DFT results

According to DFT (PBEsol), Cd4HgSSe4 (R3m) (at a pressure of 6 GPa) has a volume of 25.3 Å3/atom.
At the DFT (PBEsol) level, ErNi2Si2 (I4/mmm) (+1.5% biaxial strain in the (100) plane) shows a volume of 14.7 Å3/atom. Experimentally, unstrained ErNi2Si2 (I4/mmm) has a volume of 14.84 Å³/atom (295 K, diffraction).
At the MACE-MPA-0 (machine-learned potential) level, MgSnO3 (R3m) shows a volume of 13.7 Å3/atom.
At the Stillinger-Weber (force field) level, CdHg2Te3 (Imm2) (-2% biaxial strain in the (010) plane) shows a volume of 33.1 Å3/atom.
According to DFT (PBE), CuBiS2 (P4/mmm) has a volume of 21.1 Å3/atom. When CuBiS2 (Pnma) is measured, the volume is 21.81 Å³/atom (diffraction).
At the SevenNet-0 (machine-learned potential) level, Cu5NiSn2 (Pmm2) (uniaxial strain ε = -0.8% along [010]) shows a volume of 14.1 Å3/atom.
At the DFT (PBEsol) level, ZrWTi2O8 (Pmmm) shows a volume of 11.2 Å3/atom.
According to PET-OMat-S (machine-learned potential), zinc-blende CdTe (F-43m) has a volume of 36.4 Å3/atom. When it is measured, the volume is 34.01 Å³/atom (diffraction).
At the MACE-MPA-0+D3(BJ) (machine-learned potential) level, SnGe2SiO8 (Cmm2) (-1% equibiaxial strain in (001)) shows a volume of 9.7 Å3/atom.
At the SevenNet-l3i5 (machine-learned potential) level, ZnSiN2 (P21/c) (-1% biaxial strain in the (001) plane) shows a volume of 11.0 Å3/atom.
At the DFT (PBEsol) level, Ruddlesden–Popper Li2SrNb2O7 (I4/mmm) (+3% equibiaxial strain in (001)) shows a volume of 11.9 Å3/atom. Experiment gives unstrained Li2SrNb2O7 (I4/mmm) a volume of 11.76 Å³/atom (diffraction).
According to MACE-MPA-0 (machine-learned potential), HfSiC2 (P6_3mc) (P3m1 ordering, 50% unlike pairs) has a volume of 13.5 Å3/atom.
According to DFT (LDA), ThSi (P6_3/mmc) (uniaxial strain ε = +1.5% along [0001]) has a volume of 32.5 Å3/atom. Measurements on unstrained ThSi (Pnma) find a volume of 24.08 Å³/atom (diffraction).
According to PET-OMat-S (machine-learned potential), Nb2WRuO8 (Cmm2) (+2% equibiaxial strain in (001)) has a volume of 12.1 Å3/atom.
According to DFT (LDA), TlI-type SnS has a volume of 22.7 Å3/atom. Measurements on SnS (Pnma) find a volume of 24.54 Å³/atom (diffraction).
According to DFT (PBEsol), TiWCP (R3m) has a volume of 12.5 Å3/atom.
At the DFT (PBE) level, Ga7AlP3As5 (Cm) (uniaxial strain ε = -1.5% along [001]) shows a volume of 22.4 Å3/atom.
According to DFT (r2SCAN), TaW2Mo (F-43m) has a volume of 16.3 Å3/atom.
According to DFT (PBEsol), MgZr2As3Cl (P4/mmm) has a volume of 21.6 Å3/atom.
According to DFT (PBEsol), Ti3Co3GeSi2 (P-62m) (at a pressure of 6 GPa) has a volume of 12.5 Å3/atom.
At the EAM (force field) level, Ni7Au (P4/mmm) (-3% biaxial strain in the (001) plane) shows a volume of 11.3 Å3/atom.
According to DFT (PBEsol), Ni8GeSi7 (Pm) (+1.5% uniaxial strain along [100]) has a volume of 12.0 Å3/atom.
At the DFT (r2SCAN) level, V5CN4 (R-3m) shows a volume of 8.7 Å3/atom.
According to DFT (PBEsol), InGaZnO4 (R3m) (+2% equibiaxial strain in (0001)) has a volume of 11.9 Å3/atom.
According to DFT (PBEsol), Pb7SeTe6 (C2/m) has a volume of 32.7 Å3/atom.
According to PBE+D3(BJ), HfSSe (P3m1) (+1.5% equibiaxial strain in (0001)) has a volume of 23.4 Å3/atom.
According to WC, NiFe (P2/m) has a volume of 10.9 Å3/atom. Experiment gives NiFe (P4/mmm) a volume of 11.49 Å³/atom (diffraction).
At the PET-OMAD-S (machine-learned potential) level, Mg4ZrSnSi2N8 (P1) shows a volume of 12.2 Å3/atom.
According to SevenNet-0 (machine-learned potential), La2Y3LuO9 (Cm) (-3% equibiaxial strain in (100)) has a volume of 14.5 Å3/atom.
According to DFT (LDA), ordered ZnS0.6Se0.4 (R3m) (uniaxial strain ε = -1.2% along [1-100]) has a volume of 19.8 Å3/atom.
At the PET-OMat-S (machine-learned potential) level, BiOBr (Pnma) (+0.75% equibiaxial strain in (001)) shows a volume of 23.4 Å3/atom. In the lab, unstrained BiOBr (P4/nmm) shows a volume of 20.64 Å³/atom (diffraction).
At the GFN1-xTB (tight binding) level, ordered Sn0.2Ge0.1Si0.7 (Imm2) shows a volume of 24.0 Å3/atom.